compound; space group; method; remark; highest spin magnetic moment among all atomic sites [μ_B]; experiment
LiCoF4; Cmmm; LDA; not the ground state; 2.700; LiCoF4 (P21/c): ordered moment = 3.62 μB (for Co, at 2 K, by neutron diffraction, on a powder)